First-principles data

Within WC, a (11-20)-oriented surface of YAl2Si2 (P-3m1) (6.3 Å film) (remark: doubtful: it includes the strain energy of another functional's geometry) is found to have a surface energy per unit area of 1.19 J/m2. Within r2SCAN+rVV10, an ultrathin sheet of TiFeCl6 (R3) (1 layer) (remark: doubtful: the cells may be in different spin or electronic states, so their differences needn't come from the stated change) is found to have a highest spin moment of any atom of 3.757 μB. A (11-20)-oriented surface of Al2NP (R3m) (10.3 Å film) was studied in PBE+D3, where its CBM depth below vacuum equals 4.11 eV. Within HSE06@PBE, an ultrathin sheet of WSeS (tungsten sulfide selenide) (C2/m) (4 layers) is found to have a calculated minimum direct band gap of 1.962 eV. When WSeS (alloy, P63/mmc) is measured, the optical gap is 1.77 eV (1 layer, micro-photoluminescence peak). InGaS3 (R32) was studied in GGA-PBEsol (remark: without LO-TO splitting), where its highest phonon wavenumber at q = 0 (without LO–TO splitting) equals 348 cm^-1. Within GGA-PBEsol, a (11-20)-oriented surface of NiFe (R-3m) (3.7 Å film) is found to have a total magnetic moment per atom of 1.77 μ_B/atom. Within HSE, a (100)-oriented surface of HfSiO4 (hafnium(IV) silicate) (P-421m) (6.7 Å film) is found to have a calculated Eg of 5.14 eV. As measured, bulk HfSiO4 (amorphous) has a band gap of 6.0 eV. Within GGA-PBE, phenacite-type trigermanium tetranitride (remark: doubtful: it includes the strain energy of another functional's geometry) is found to have an E_f of 0.00 eV atom⁻¹. As measured, Ge3N4 (phase not stated) has a formation enthalpy of -61.9 kJ/mol (298 K).